Simulation summary

Calculations on Cu$_3$Co$_3$Fe$_2$ [P4mm] (under biaxial strain of +3.6% in the (001) plane) with EAM (force field) yield an atomic volume of 11.8 Å³/atom.
With PBEsol, we obtain for Sn$_6$SSe$_3$Te$_2$ [C2/m] (under biaxial strain of -2.4% in the (001) plane) an atomic volume of 26.7 Å³/atom.
With PBE, we obtain for Hf2TiMoSi4 [Pmmm] (at 8 GPa) an atomic volume of 15.2 Å³/atom.
Calculations on SnPbSSe [R3m] (under biaxial strain of -1.6% in the (0001) plane) with LAK (remark: doubtful: it relaxed to a cell whose proportions differ from the given one's by over 8%) yield an atomic volume of 30.4 Å³/atom.
Calculations on calcium fluoride [Fm$\bar{3}$m] (+2% [001] uniaxial strain) with PET-OMat-S (machine-learned potential) yield an atomic volume of 14.2 Å³/atom. Measurements on unstrained CaF2 (Fm-3m) find a volume of 13.59 Å³/atom (298 K, diffraction).
With PBE+D3(BJ), we obtain for 1T-TaSe2 [P-3m1] (-4.5% biaxial strain in the (0001) plane) an atomic volume of 19.6 Å³/atom. Experimentally, unstrained TaSe2 (P63/mmc) has a volume of 21.67 Å³/atom (diffraction).
Calculations on Cd$_4$Sc [I4/m] (-3% [001] uniaxial strain) with MACE-MPA-0 (machine-learned potential) yield an atomic volume of 22.0 Å³/atom.
Calculations on Pb4SSe2Te [C2/m] (+1% uniaxial strain along [010]) with PET-MAD-S 1.6 (machine-learned potential) yield an atomic volume of 30.2 Å³/atom.
Calculations on RuMnLaSi$_2$ [I$\bar{4}$m2] (+1.5% [100] uniaxial strain) with PBEsol yield an atomic volume of 17.2 Å³/atom.
With SevenNet-0 (machine-learned potential), we obtain for hexagonal iron selenide an atomic volume of 15.8 Å³/atom. Experimentally, it has a volume of 17.02 Å³/atom (diffraction).
Calculations on Ti3ZrNb2N6 [P3m1] with r2SCAN yield an atomic volume of 10.4 Å³/atom.
Calculations on InSc$_2$YN$_4$ [I$\bar{4}$m2] (under biaxial strain of -0.75% in the (001) plane) with r2SCAN yield an atomic volume of 12.4 Å³/atom.
With PET-MAD-S 1.6 (machine-learned potential), we obtain for NiCo$_2$FeSi$_8$ [P4/mmm] (P = 4 GPa) an atomic volume of 12.3 Å³/atom.
Calculations on Pb$_3$GeS$_4$ [P4/mmm] with PBEsol yield an atomic volume of 24.2 Å³/atom.
With PET-OMat-S (machine-learned potential), we obtain for Ni3Fe [C2/m] an atomic volume of 10.5 Å³/atom. Measurements on Ni3Fe (Pm-3m) find a volume of 11.14 Å³/atom (diffraction).
Calculations on gold with PET-OMAD-S (machine-learned potential) yield an atomic volume of 16.9 Å³/atom. Experimentally, Au (Fm-3m) has a volume of 16.96 Å³/atom (diffraction).
With r2SCAN, we obtain for Zr3TaAl2C2 [P3m1] (-0.75% uniaxial strain along [0001]) an atomic volume of 16.4 Å³/atom.
With r²SCAN+rVV10, we obtain for calcite-type scandium borate an atomic volume of 9.9 Å³/atom. In experiments on it, the volume is 9.93 Å³/atom (diffraction).
Calculations on nickeline (nickel arsenide) (initialized in the P63/mmc phase) with PET-OMat-S (machine-learned potential) yield an atomic volume of 14.4 Å³/atom. Experiment gives NiAs (P63/mmc) a volume of 14.07 Å³/atom (diffraction).
Calculations on HfCr$_2$Ge$_2$ [P2/c] with PBE yield an atomic volume of 15.2 Å³/atom.
Calculations on GaAl$_2$InO$_6$ [R3] with PBE+D3(BJ) yield an atomic volume of 10.0 Å³/atom.
Calculations on CuAg [P3m1] (under biaxial strain of -2.25% in the (11$\bar{2}$0) plane) with EAM (force field) yield an atomic volume of 14.4 Å³/atom.
With PET-MAD-S 1.6 (machine-learned potential), we obtain for ZnCdS$_2$ [P$\bar{4}$m2] an atomic volume of 22.3 Å³/atom.
With GFN1-xTB (tight binding), we obtain for Sn2SiGe3 [P3m1] (-1.5% biaxial strain in the (0001) plane) an atomic volume of 26.0 Å³/atom.